Benchmark for hexagonal VSi2

C12: calculated: PBE 56.18 GPa; PET-OMAD-S (machine-learned potential) 57.66 GPa; PBEsol 62.16 GPa; LDA 63.27 GPa; r2SCAN 56.76 GPa; MACE-MPA-0 (machine-learned potential) 97.03 GPa | expt.: 50.6 GPa (experimental value quoted from Chu et al. 1996)
Bulk modulus: calculated: r2SCAN 188 GPa; PET-OMAD-S (machine-learned potential) 176.2 GPa; LDA 193.1 GPa; PBEsol 188 GPa; PBE 174.8 GPa; MACE-MPA-0 (machine-learned potential) 224.8 GPa | expt.: 167.2 GPa (single crystal, Hill average of measured single-crystal elastic constants)
Young's modulus: calculated: PBE 345 GPa; r2SCAN 379 GPa; PBEsol 369.4 GPa; PET-OMAD-S (machine-learned potential) 328 GPa; LDA 384.4 GPa; MACE-MPA-0 (machine-learned potential) 365.7 GPa | expt.: 331 GPa; 342.6 GPa (single crystal, Hill average of measured single-crystal elastic constants)
Shear modulus: calculated: r2SCAN 162.8 GPa; MACE-MPA-0 (machine-learned potential) 148.8 GPa; LDA 164.5 GPa; PBE 148 GPa; PET-OMAD-S (machine-learned potential) 137.8 GPa; PBEsol 157.6 GPa | expt.: 147.9 GPa (single crystal, Hill average of measured single-crystal elastic constants)
C44: calculated: PBE 134.4 GPa; PET-OMAD-S (machine-learned potential) 124.7 GPa; PBEsol 140 GPa; LDA 149.3 GPa; MACE-MPA-0 (machine-learned potential) 131.8 GPa; r2SCAN 146 GPa | expt.: 135.7 GPa (experimental value quoted from Chu et al. 1996)
C13: calculated: PBE 74.52 GPa; LDA 81.63 GPa; PET-OMAD-S (machine-learned potential) 90.49 GPa; PBEsol 79.22 GPa; MACE-MPA-0 (machine-learned potential) 129.3 GPa; r2SCAN 78.2 GPa | expt.: 68.1 GPa (experimental value quoted from Chu et al. 1996)